Simulation summary

| formula | symmetry | system | method | mean atomic volume [Å3/atom] | experiment |
|---|---|---|---|---|---|
| ordered Mg0.5Cd0.5Te | P-4m2 | - | SevenNet-0 (machine-learned potential) | 35.4 | - |
| HgF | I4/mmm | - | vdW-DF-cx | 17.7 | volume = 18.25 Å³/atom (diffraction) |
| In2GaP2As | Cm | - | DFT-r2SCAN | 24.6 | - |
| HfZr2TiN4 | C2 | - | MACE-MPA-0 (machine-learned potential) | 11.5 | - |
| HfZrI4Cl2 | C2 | +2% isotropic strain within the (001) plane | optB88-vdW | 34.4 | - |
| FePtNi3 | Imm2 | - | PET-OMat-S (machine-learned potential) | 12.1 | - |
| CuRhF6 | R-3 | - | SevenNet-l3i5 (machine-learned potential) | 12.7 | - |
| CsPbBr3 | Cmcm | uniaxial strain ∥ [100]: -1% | PET-OMat-S (machine-learned potential) | 40.6 | unstrained CsPbBr3 (Pnma): volume = 39.66 Å³/atom (293 K, diffraction) |
| CCl3F3Pb | C2/m | - | HSE06+D3 | 25.6 | - |
| C7H9N | Fdd2 | P = 2 GPa | rVV10 | 8.0 | C7H9N (Fdd2) at ambient pressure: volume = 9.48 Å³/atom (120 K, diffraction) |
| Zr2Pt3 | Cmcm | - | DFT-PBEsol | 17.5 | - |
| Al8AsPS4 | Amm2 | - | MACE-MPA-0 (machine-learned potential) | 21.1 | - |
| Ti2Ta5 | I4/mmm | - | DFT-r2SCAN | 17.9 | - |
| Mg2TeCl2 | P-3m1 | - | r2SCAN+rVV10 | 24.0 | - |
| Pt3Pd4Cu | I4/mmm | P = 15 GPa | CHGNet 0.3.0 (machine-learned potential) | 14.1 | - |
| wolframite-type MgMoO4 | P2/c | - | DFT-PBEsol | 10.8 | MgMoO4 (C2/m): volume = 13.23 Å³/atom (293 K, diffraction) |